Simulation summary

[PBE+rVV10L] ZrWN2 (space group R-3m): cell volume per atom = 11.0 Å^3/atom
[LDA] GaAl2PAs2 (space group P3m1): cell volume per atom = 21.8 Å^3/atom
[PBE] LaAlO3 (space group I4/mcm): cell volume per atom = 11.2 Å^3/atom; vs experiment: LaAlO3 (Pm-3m): volume = 11.08 Å³/atom (diffraction)
[PBEsol] half-Heusler TaFeSb (space group F4̄3m), (001) in-plane biaxial strain of +1%: cell volume per atom = 17.2 Å^3/atom
[PET-OMAD-S (machine-learned potential)] trigonal Sc₂BN₃ (space group P3m1): cell volume per atom = 11.6 Å^3/atom
[MACE-MPA-0 (machine-learned potential)] tetragonal TaIrAl₂ (space group I4̄m2), +2.4% [110] uniaxial strain: cell volume per atom = 15.5 Å^3/atom
[PET-OMat-S (machine-learned potential)] Li2BiNbO6 (space group R-3), at 6 GPa: cell volume per atom = 11.2 Å^3/atom
[PBEsol] tetragonal Pb₂FeTaO₆ (space group P4/mmm), (001) in-plane biaxial strain of +1.6% (remark: not the ground state): cell volume per atom = 12.6 Å^3/atom
[PET-OMat-S (machine-learned potential)] tetragonal TaMoC₂ (space group P4/mmm): cell volume per atom = 10.8 Å^3/atom
[LDA] rhombohedral RuNi (space group R3̄m), (0001) in-plane biaxial strain of +0.8%: cell volume per atom = 11.9 Å^3/atom
[SevenNet-0 (machine-learned potential)] Sn2PbSi5 (space group P-42m): cell volume per atom = 26.5 Å^3/atom
[r2SCAN] rock salt ScS (space group Fm3̄m): cell volume per atom = 17.8 Å^3/atom; vs experiment: volume = 17.23 Å³/atom (diffraction)
[r2SCAN] Ni (space group Fm-3m), at 3 GPa: cell volume per atom = 10.4 Å^3/atom; vs experiment: Ni (Fm-3m) at ambient pressure: volume = 10.94 Å³/atom (diffraction)
[LDA] monoclinic Mg₂CdSn₅Se₈ (space group Pm): cell volume per atom = 26.2 Å^3/atom
[MACE-MPA-0 (machine-learned potential)] tetragonal Cs₂NaLaCl₆ (space group P4/mmm), under 2 GPa: cell volume per atom = 32.2 Å^3/atom
[PBEsol] tetragonal Cs₂Cu₂TiSe₄ (space group P4₂/mcm), under 1 GPa: cell volume per atom = 25.7 Å^3/atom; vs experiment: Cs2Cu2TiSe4 (P42/mcm) at ambient pressure: volume = 27.08 Å³/atom (153 K, diffraction)
[MACE-MPA-0 (machine-learned potential)] trigonal ordered Ga₀.₅Al₀.₅N (space group P3m1), -1.5% [11̄00] uniaxial strain: cell volume per atom = 11.1 Å^3/atom
[PBE] orthorhombic LiAgGeO₃ (space group Pmm2), -0.5% [001] uniaxial strain: cell volume per atom = 14.0 Å^3/atom
[PET-OMat-S+D3(BJ) (machine-learned potential)] hexagonal La₂SSe₂ (space group P6̄m2), (101̄0) in-plane biaxial strain of -1%: cell volume per atom = 33.6 Å^3/atom
[PET-OMat-S (machine-learned potential)] rhombohedral Mg₂LaNi₉ (space group R3̄m), (0001) in-plane biaxial strain of -0.5%: cell volume per atom = 13.6 Å^3/atom
[PET-MAD-S 1.6 (machine-learned potential)] orthorhombic CaCO₃ (space group Pnma), +2% [001] uniaxial strain: cell volume per atom = 12.5 Å^3/atom; vs experiment: unstrained CaCO3 (Pnma): volume = 11.35 Å³/atom (diffraction)
[rev-vdW-DF2] tetragonal ordered Ge₀.₅Sn₀.₅O (space group P4mm): cell volume per atom = 16.0 Å^3/atom
[GFN1-xTB (tight binding)] trigonal ordered W₀.₅Mo₀.₅S₁.₅Se₀.₅ (space group P3m1): cell volume per atom = 17.7 Å^3/atom
[PBE+D3(BJ)] monoclinic CaCdBr₄ (space group P2/m), -3% [001] uniaxial strain: cell volume per atom = 30.1 Å^3/atom